Calculations on PtFeF6 [P-31c] (spins alternating (0001) planes) with mBEEF (remark: doubtful: it includes the strain energy of another functional's geometry) yield a relative energy vs. the run started from ferromagnetic order of 193.1 meV per Fe atom.
Calculations on Rb2Sn2PBi [P3m1] with r²SCAN yield a cell volume per atom of 36.3 Å3/atom.
With SG4, we obtain for Y3Ru2Zn4 [C2/m] an electronic DOS in a window of about ±0.2 eV centered on the Fermi energy of 0.550 states/eV per atom.
With WC, we obtain for rock-salt YSe [Fm-3m] (at 4.5 GPa) (remark: without LO-TO splitting) a highest optical phonon frequency at Γ of 232 cm^-1.
Calculations on SiO2 [P6222] with Vashishta (force field) yield a cell volume per atom of 13.3 Å3/atom. Experimentally, it has a volume of 13.23 Å³/atom (diffraction).
With GGA-PBEsol, we obtain for BaMgSn2O6 [R3] a cell volume per atom of 13.2 Å3/atom.
Calculations on Al3GaRh4La2 [P-4m2] with PET-OMat-S (machine-learned potential) (remark: without LO-TO splitting) yield a highest optical phonon frequency at Γ of 327 cm^-1.
Calculations on SiGe5O12 [Cm] (at 1.5 GPa) with PET-MAD-S 1.6 (machine-learned potential) yield a cell volume per atom of 13.8 Å3/atom.
With MN15, we obtain for SbAs3Se6 [P21/m] (-1.6% uniaxial strain along [100]) a computed E_gap of 2.28 eV.
With rev-vdW-DF2, we obtain for C10H4Cl5NO2S [P-1] (-3% uniaxial strain along [001]) an E_strained − E_unstrained of 0.437 meV/atom and a longitudinal stress in uniaxial tension (+) or compression (−) of -0.322 GPa.
Calculations on C8H10P2 [P21/c] (at 2 GPa) with M06-SX yield a computed E_gap of 4.51 eV.
With BEEF-vdW, we obtain for InCo2Nb2 [P4/mbm] an electronic DOS in a window of about ±0.2 eV centered on the Fermi energy of 0.773 states/eV per atom.